DFT results

Crystal, Symmetry, System, Method, Remark, Formation energy per atom [eV/atom], measured
Ti2SrBaO6, No. 123, -, PBE, doubtful: it includes the strain energy of another functional's geometry, -3.09, -
Sn3GeSi3, Cm, -, PET-OMAD-S (machine-learned potential), -, 0.10, -
NiPd2PtSi2, No. 156, -, PBE, doubtful: it includes the strain energy of another functional's geometry, -0.51, -
In3ScO6, No. 146, -, SevenNet-l3i5 (machine-learned potential), -, -2.04, -
AlTi, No. 63, -, PBE, -, -0.36, AlTi (P4/mmm): formation enthalpy -72.8 kJ/mol (298 K)
GeHfCSn, No. 156, -, WC, doubtful: it includes the strain energy of another functional's geometry, 0.43, -
Pt3Pd5Si8, Cm, -, PBE, -, -0.60, -
Hf3TiN4, Pm-3m, -, PBE, -, -1.71, -
Nb3TaSb4, No. 25, -, PET-OMAD-S (machine-learned potential), -, -0.18, -
TaLi2SbO6, No. 148, -, revTPSS, -, -2.19, -
TiSiO4, No. 65, -, r2SCAN, -, -3.08, -
Zn2MgS3, No. 156, -, PBE, -, -1.00, -
ZnSiCl6, No. 147, -, PET-MAD-S 1.6 (machine-learned potential), -, -1.17, -
Nb2Zr4CN5, No. 164, -, PW91, doubtful: it includes the strain energy of another functional's geometry, -1.56, -
BiGaCd6, No. 166, -, r2SCAN, doubtful: it includes the strain energy of another functional's geometry, 0.13, -
KAg3O2, P-3m1, -, PBEsol, doubtful: it includes the strain energy of another functional's geometry, -0.34, -
NbBiPb2O6, No. 123, -, PBE, doubtful: it includes the strain energy of another functional's geometry, -1.40, -
ReMoSe4, -, two-dimensional (2D) nanosheet, r2SCAN, doubtful: it includes the strain energy of another functional's geometry, -0.45, -
Ni12CoFeMn2, No. 139, -, PET-OMat-S (machine-learned potential), -, -0.08, -
In2AgIrBa, No. 107, -, r2SCAN, -, -0.31, -
Ga2AlNP2, Imm2, -, PBE+D3(BJ), -, -0.49, -
La5LuO9, R3, -, MACE-MPA-0 (machine-learned potential), -, -3.60, -
MoTiTaP3, No. 156, -, PBEsol, -, -0.97, -
ZrTiO4, No. 11, -, PBE, -, -3.17, "ZrTiO4 (orthorhombic alpha-PbO2 type, disordered, Pbcn): formation enthalpy -2015 kJ/mol (powder, 298 K, oxide-melt solution calorimetry with tabulated oxide enthalpies)"